## BCoRu2 [Pnma]
r²SCAN results
E_form: -0.05 eV per atom

## Hf2IrRh [Fm-3m]
r²SCAN results
E_form: -0.96 eV per atom

## INbTe3 [P-1]
r2SCAN+rVV10 results
E_form: -0.39 eV per atom

## lead hexafluorosilicate [R-3m]
r2SCAN+rVV10 results
E_form: -3.20 eV per atom

## tungsten(VI) oxide [P6]
r²SCAN results
E_form: -2.30 eV per atom
experimental value: WO3 (P21/c): formation enthalpy -842.9 kJ/mol

## Ac3Al4LaO12 [P4/mmm]
HSE results
E_form: -3.42 eV per atom

## Ge3S8Si [P-42m]
r2SCAN+rVV10 results
E_form: -0.46 eV per atom

## AcNbO6Zr [Pna2_1]
PBE0 results
E_form: -3.37 eV per atom

## Ho6IrO12 [R-3]
r²SCAN results
E_form: -3.30 eV per atom

## Ga4Se5Zn [P-3m1]
HSE06+D3 results
E_form: -0.66 eV per atom

## NaTaSe2 [P63/mmc]
r²SCAN results
E_form: -1.10 eV per atom

## AlO2Pt [R-3m]
r²SCAN results
E_form: -2.18 eV per atom

## GaGeNi3Zn [P-6m2]
r²SCAN results
E_form: -0.29 eV per atom

## Ge4O18Si5 [C2]
r²SCAN results
E_form: -2.46 eV per atom

## Au7Cs3 [P-1]
rev-vdW-DF2 results
E_form: -0.24 eV per atom

## N2TeY3 [P6_3/mmc]
r²SCAN results
E_form: -1.70 eV per atom